Calculated properties

[PBE] HfWC2 (R-3m): incompressibility = 302 GPa
[PBE] RhZrTe (F-43m): ΔEf = -0.65 eV atom⁻¹
[r2SCANh] Cu8B24S13 (P1): computed direct band gap = 1.07 eV, D_calc = 3.53 g cm⁻³, E_hull (compound itself excluded from the hull) = 45 meV per atom
[r2SCAN] GaIrRuGe2 (P-4c2): D_calc = 10.98 g cm⁻³, E_hull (compound itself excluded from the hull) = 24 meV per atom, E_coh = 5.17 eV atom⁻¹
[r2SCAN] CsAsS2 (C2/c): cell volume per atom = 35.2 Å^3/atom
[PBE] Ir5TaBaB2 (I4/mmm): magnetization M = 0.00 μ_B/atom
[r2SCAN+D4] AgAuS (P21/m): magnetization M = 0.00 μ_B/atom
[r2SCAN] VCaHO2 (C2/c): magnetization M = 0.00 μ_B/atom
[r2SCAN] Rb2PdCl4 (rubidium tetrachloropalladate) (I4/mmm): ΔEf = -1.59 eV atom⁻¹
[r2SCAN] D03 BeFe3: D_calc = 6.75 g cm⁻³, E_hull (compound itself excluded from the hull) = 100 meV per atom, E_coh = 4.44 eV atom⁻¹, DOS at the Fermi level = 0.63 per eV per atom
[r2SCAN] TaLuSr2O6 (Fm-3m): D_calc = 7.38 g cm⁻³, E_hull (compound itself excluded from the hull) = 49 meV per atom, E_coh = 6.72 eV atom⁻¹
[HSE06] RhY3Te4 (Amm2): computed bandgap = 0.42 eV
[r2SCAN+rVV10] CrS (chromium(II) sulfide) (I4/m): maximum on-site magnetic moment = 3.04 μ_B, volume magnetization μ0M = 0.00 T, energy of the lowest non-ferromagnetic order relative to the ferromagnetic state = -230 meV per magnetic atom [measured: CrS (monoclinic, C2/c): ordered moment = 3.4 μB (for Cr, neutron diffraction)]
[PBE] MgCo6P4 (P-6m2): cell volume per atom = 11.4 Å^3/atom [measured: volume = 11.62 Å³/atom (diffraction)]
[HSE06] TiFeLiO4 (Imma): computed bandgap = 3.12 eV
[PBE] InO(OH) (indium oxyhydroxide) (Pmn2_1): magnetization M = 0.00 μ_B/atom
[r2SCAN+rVV10] Ge2As2Te5 (Cm): ΔEf = -0.01 eV atom⁻¹
[r2SCAN] NiCo (P-6m2): cell volume per atom = 10.6 Å^3/atom
[a learned potential, quasi-harmonic to first order, on a structure that the potential relaxed and DFT didn't] Pb8NaCs3O18 (R-3m): orientationally averaged coefficient of linear thermal expansion α at 300 K from a machine-learned interatomic potential = 14.6 ppm/K, Grüneisen γ (300 K, ML potential) = 0.92, thermal pressure coefficient at 300 K from a machine-learning potential = 1.55 MPa/K, linear thermal expansion coefficient along the a axis at 300 K from a machine-learning potential = 8.2 ppm/K, MLIP-predicted axial thermal expansion coefficient αb at 300 K = 8.2 ppm/K, coefficient of linear thermal expansion parallel to c at 300 K (machine learning force field) = 27.5 ppm/K
[r2SCAN] LiBePO4 (lithium beryllium phosphate) (Pc): D_calc = 2.66 g cm⁻³, E_hull (compound itself excluded from the hull) = 12 meV per atom, E_coh = 5.56 eV atom⁻¹
[r2SCAN] Gd5Rb3O9 (P3m1): ΔEf = -3.06 eV atom⁻¹
[r2SCAN] InBa2BSe5 (Pmm2): cell volume per atom = 30.6 Å^3/atom
[r2SCAN] Li4GdHg4 (I4/mmm): D_calc = 9.34 g cm⁻³, E_hull (compound itself excluded from the hull) = 20 meV per atom, E_coh = 1.73 eV atom⁻¹, DOS at the Fermi level = 0.45 per eV per atom
[r2SCAN+U] Mn4CdO5 (I4/m): ΔEf = -1.82 eV atom⁻¹